| Crystal | Symmetry | Case | Method | Remark | Result | expt. |
|---|---|---|---|---|---|---|
| L12 Pt$_3$Sn | - | - | r²SCAN | - | density of states N(E) averaged over approximately E$_F$ ± 0.2 eV 0.281 states/eV per atom; avg. Fermi velocity v$_F$ 3.243 10⁵ m/s; m.p. 1314 K | melting point 1406 °C (approximate, congruent, thermal analysis) |
| monoclinic Ba$_2$Bi$_2$O$_2$Se$_3$ | C2/m | uniaxially strained by +0.75% along [010] | GGA-PBE | - | average electron effective mass 0.34 m0 | - |
| tetragonal ordered Hf$_{0.5}$Zr$_{0.5}$C | P4/mmm | uniaxially strained by -4.5% along [100] | PET-OMAD-S (machine-learned potential) | without LO-TO splitting | maximum zone-center phonon frequency (no LO-TO splitting) 558 cm^-1 | - |
| monoclinic In$_3$Al$_2$GaP$_3$As$_3$ | Cm | - | GGA-PBEsol | - | computed VBM–CBM gap 0.94 eV | - |
| ordered InTe$_{0.5}$Se$_{0.5}$ | - | freestanding sheet, in-plane ε$_{xx}$ = ε$_{yy}$ = -1% | MACE-MPA-0 (machine-learned potential) | - | E$_{strain}$ 1.125 meV/atom; mean in-plane stress (σ$_{xx}$ + σ$_{yy}$)/2 (negative in compression) -0.303 N/m | - |
| orthorhombic Fe$_3$Ni$_4$Hg | Pmmm | (001) biaxial strain, ε = -0.8% | vdW-DF-cx | - | density of states N(E) averaged over approximately E$_F$ ± 0.2 eV 0.815 states/eV per atom; spin polarization near the Fermi level -55.41 %; maximum local spin moment 2.828 μB | - |
| tetragonal ordered In$_{0.5}$Ga$_{0.5}$As | P$\bar{4}$m2 | using the InGaSb$_2$ cell parameters | PET-MAD-S 1.6 (machine-learned potential) | without LO-TO splitting | maximum zone-center phonon frequency (no LO-TO splitting) 190 cm^-1 | - |
| orthorhombic Li$_4$MoRu$_3$P$_4$ | Amm2 | - | GGA-PBE | - | crystal density 4.886 g/cm3; average nearest-neighbor distance ⟨d$_{NN}$⟩ 2.436 angstrom; unit cell dimension a 3.934 angstrom; lattice parameter b 7.862 angstrom; cell parameter along the c axis 12.11 angstrom; avg. NN distance at the Ru site (4 neighbors) 2.373 angstrom | - |
| Zr2TaMoC4 | C2/m | - | RPBE | doubtful: it includes the strain energy of another functional's geometry | formation energy from the elements -0.67 eV/atom | - |
| tetragonal ordered Mg$_{0.5}$Zn$_{0.5}$Li$_3$ | P4/mmm | using the MgAg$_6$Zn cell parameters | GGA-PBEsol | - | density of states N(E) averaged over approximately E$_F$ ± 0.2 eV 0.397 states/eV per atom | - |
| TiSiO4 | P63mc | - | r2SCAN+rVV10 | - | volume per atom 20.4 A^3/atom | - |
| rhombohedral ordered AlP$_{0.6}$As$_{0.4}$ | R3m | - | GGA-PBE | - | formation energy from the elements -0.57 eV/atom | - |
| GeSiO3 | Amm2 | - | GGA-PBEsol | - | volume per atom 11.5 A^3/atom | - |
| MnFe | P4/mmm | -1.5% biaxial strain in the (100) plane | PET-OMat-S (machine-learned potential) | - | E$_{strain}$ 5.367 meV/atom; average in-plane stress (tensile positive) -5.293 GPa | - |
| tetragonal Hf$_2$Ta$_3$Nb$_2$C$_7$ | I4mm | +2% (001) biaxial strain, out-of-plane dimension fixed | MACE-MPA-0 (machine-learned potential) | - | E$_{strain}$ 22.78 meV/atom; average in-plane stress (tensile positive) 14.91 GPa | - |
| orthorhombic ordered Mg$_{0.75}$Zn$_{0.25}$O | Pmm2 | (010) biaxial strain, ε = +0.75% | GGA-PBEsol | - | lowest zone-center optical phonon frequency (negative if imaginary) 92.47 cm^-1; ε$_∞$ (isotropic average) 3.406; direction-averaged n(0) 1.845 | - |
| CdCoF4 | Cmmm | - | GGA-PBEsol | - | computed VBM–CBM gap 0.24 eV | - |
| In3AlP2As2 | Pmm2 | - | PET-OMAD-S (machine-learned potential) | - | lowest zone-center optical phonon frequency (negative if imaginary) 51.43 cm^-1 | - |
| cubic MnNiAlSn | F$\bar{4}$3m | using the MnNiGaSn cell parameters | PW91 | - | computed VBM–CBM gap 0.00 eV | - |
| orthorhombic Si$_2$CGe | Pmm2 | - | GGA-PBE | - | volume per atom 15.8 A^3/atom | - |
| hexagonal WSeTe | P$\bar{6}$m2 | (0001) biaxial strain, ε = +2% | PET-OMat-S+D3(BJ) (machine-learned potential) | - | E$_{strain}$ 10.43 meV/atom; average in-plane stress (tensile positive) 3.640 GPa | - |
| PdTe2 | P-3m1 | +2% uniaxial strain along [1-100] | GGA-PBE | - | density of states N(E) averaged over approximately E$_F$ ± 0.2 eV 0.499 states/eV per atom; E$_{strain}$ 1.578 meV/atom; uniaxial normal stress (compression negative) 1.185 GPa | - |
| otavite (cadmium(II) carbonate) | - | (10$\bar{1}$0) biaxial strain, ε = -2.4% | GGA-PBE | - | E$_{strain}$ 5.886 meV/atom; average in-plane stress (tensile positive) -3.052 GPa | - |
| tetragonal KMgP | P4/nmm | -4.5% (110) biaxial strain, out-of-plane dimension fixed | GGA-PBEsol | - | computed lowest direct band-gap energy E$_{dir}$ 2.040 eV | - |
| monoclinic CoNi$_4$Al$_7$ | P2/m | P = 4 GPa | GGA-PBE | - | unit cell dimension a 4.800 angstrom; lattice parameter b 4.118 angstrom; cell parameter along the c axis 8.973 angstrom; crystal density 4.674 g/cm3; average nearest-neighbor distance ⟨d$_{NN}$⟩ 2.344 angstrom; avg. NN distance at the Ni site (10 neighbors) 2.495 angstrom | - |
| monoclinic PdCrO$_2$ | C2/m | +3% strain along the [010] axis, no transverse cell relaxation | HSE03 | - | net spin moment 0.00 μB per atom | - |
| trigonal ordered Cd$_{0.25}$Zn$_{0.75}$O | P3m1 | - | HSE06@PBE | - | computed VBM–CBM gap 1.68 eV | Cd0.25Zn0.75O (alloy, P63mc): band gap 2.46 eV (film, near-band-edge luminescence) |
| tetragonal ordered Ta$_{0.5}$Nb$_{0.5}$S$_4$ | P422 | - | vdW-DF-cx | - | density of states N(E) averaged over approximately E$_F$ ± 0.2 eV 0.255 states/eV per atom | - |
| Ni4SiGe3 | Pmn21 | -1.5% uniaxial strain along [001] | WC | - | density of states N(E) averaged over approximately E$_F$ ± 0.4 eV 0.299 states/eV per atom | - |
| tetragonal Fe$_2$Co$_2$PtAu$_3$ | P4mm | - | GGA-PBE | - | crystal density 14.41 g/cm3; average nearest-neighbor distance ⟨d$_{NN}$⟩ 2.592 angstrom; unit cell dimension a 3.912 angstrom; cell parameter along the c axis 7.647 angstrom; avg. NN distance at the Au site (12 neighbors) 2.837 angstrom | - |
| tetragonal Sr$_2$TiRuO$_6$ | I4/m | (100) biaxial strain, ε = -2.4% | GGA-PBE | - | cell parameter along the c axis 7.731 angstrom; crystal density 5.840 g/cm3; average nearest-neighbor distance ⟨d$_{NN}$⟩ 2.087 angstrom; shortest bond length from O to its first coordination sphere 1.917 angstrom; largest O–ligand distance in the first coordination shell 1.981 angstrom; ε$_⊥$ (normal to the (100) plane) 1.980 % | - |
| monoclinic In$_4$Sn | C2/m | (001) biaxial strain, ε = +1.5% | GGA-PBE | doubtful | E$_{strain}$ 1.959 meV/atom | - |